ordered Mg0.5Cd0.25Zn0.25O (No. 115), ε_biax = +3% in the (001) plane, all other strains zero by HSE06 -> calculated min. direct gap 2.776 eV
ordered Mg0.5Cd0.5S0.5Te0.5 (No. 160) by HSE06 -> calculated min. direct gap 1.601 eV
Al3BN2P2 (P-4m2), at 8 GPa by PBE0-1/3 -> calculated min. direct gap 2.400 eV
ordered BaS0.5Te0.5 (No. 166) by PBEsol+SOC -> calculated min. direct gap 1.728 eV
2H-BaNiO3 (P63/mmc), +1.5% biaxial strain in the (10-10) plane, other dimensions held by HSE12s -> calculated min. direct gap 3.509 eV
Ba4BiAsO8 (Cmmm) by BEEF-vdW -> calculated min. direct gap 1.705 eV
CuGa2AsS2 (No. 119) by HSE06 -> calculated min. direct gap 1.140 eV
scandium gold oxide ScAuO2 (No. 166), ε_biax = +3% in the (0001) plane, all other strains zero by SCAN+rVV10 -> calculated min. direct gap 2.160 eV
ordered Ge2.5Si0.5N4 (No. 166) by PBEsol -> calculated min. direct gap 2.127 eV
Hf2ZrSSe5 (No. 156), fixed Hf2TiSSe5 cell by OFR2 -> calculated min. direct gap 1.178 eV
magnesium telluride (No. 166), ε_biax = +1% in the (0001) plane, all other strains zero by DD-r2SCANH -> calculated min. direct gap 3.519 eV [measured: unstrained MgTe (zincblende, F-43m): band gap = 3.4 eV (direct, low temperature)]
Y2In2AlN5 (R-3m), +3% shear strain between [0001] and [11-20] by HSE06 -> calculated min. direct gap 2.606 eV
RbLi2BN2 (No. 139), fixed KLi2BN2 cell by HSEsol -> calculated min. direct gap 4.877 eV
NbTe2Br2 (No. 2) by HSE06+D3(BJ) -> calculated min. direct gap 1.043 eV, G_VRH 19.16 GPa, isotropic Young's modulus in the Voigt–Reuss–Hill (VRH) scheme 48.15 GPa, Poisson's ratio (Voigt–Reuss–Hill average) 0.256
CsI2 (C2/m), +2% biaxial strain in the (100) plane, other dimensions held by DD-r2SCANH -> calculated min. direct gap 3.361 eV
Rb3WO3F3 (No. 146), fixed K3WO3F3 cell by r2SCAN -> calculated min. direct gap 5.224 eV
silver thioaluminate (No. 5) by LDA -> calculated min. direct gap 1.316 eV [measured: AgAlS2 (I-42d): band gap = 3.19 eV (single crystal, 300 K, thermoreflectance)]
ScInN2 (R-3m), at 8 GPa by mBJ -> calculated min. direct gap 3.808 eV
PtS (P42/mmc) by PBEsol -> calculated min. direct gap 0.457 eV [measured: optical gap = 0.8 eV (298 K)]
Pb5STe4 (R3m) by r2SCAN0 -> calculated min. direct gap 2.325 eV
magnesium mercury cadmium sulfide MgHgCdS3 (No. 44), fixed MgHgZnS3 cell by HISS+SOC -> calculated min. direct gap 2.645 eV
alpha-zinc(II) chloride by HSE12 -> calculated min. direct gap 6.097 eV
ordered Ga0.25Al0.75P0.25As0.75 (No. 38), (001) biaxial strain, ε = +3% by HSE06 -> calculated min. direct gap 1.630 eV
ordered Ba2Se0.5S2.5 (No. 8) by DD-PBE0 -> calculated min. direct gap 3.142 eV
barium strontium bromide Ba2SrBr6 (No. 189) by WC -> calculated min. direct gap 3.552 eV
Al3P2As (No. 44) by HSE06 -> calculated min. direct gap 2.295 eV
ZrPt3S3Se5 (Pm) by HSE06+D3(BJ) -> calculated min. direct gap 0.830 eV, direction-averaged hole mass mh (harmonic mean) 0.546 m_0
LuAlCO (No. 166), fixed ScAlCO cell by SOGGA11 -> calculated min. direct gap 1.486 eV
CdI2-type hafnium(IV) sulfide by r2SCANh -> calculated min. direct gap 2.820 eV
beryllium mercury zinc telluride Be3Hg2ZnTe6 (No. 156) by rev-vdW-DF2+U -> calculated min. direct gap 0.247 eV
ZnScGaSe3Te (No. 1), fixed ZnAlGaSe3Te cell by HSE12 -> calculated min. direct gap 2.806 eV
rock salt strontium monosulfide (No. 225), [111] axis strained by +1.6%, remaining dimensions unchanged by HSE06 -> calculated min. direct gap 3.989 eV [measured: unstrained SrS (NaCl structure, Fm-3m): smallest direct gap = 4.83 eV (2 K, at X)]